A Ga-for-Cd substitution in wurtz-stannite Ag2CdSiS4 (sublattice concentration 1/4) was studied in r²SCAN+rVV10, where its theoretical widest gap near the Fermi level equals 0.810 eV and its theoretical gap between filled and empty levels equals 0.000 eV. In the lab, undoped Ag2CdSiS4 (Pmn21) shows a band gap of 2.56 eV (powder, diffuse reflectance).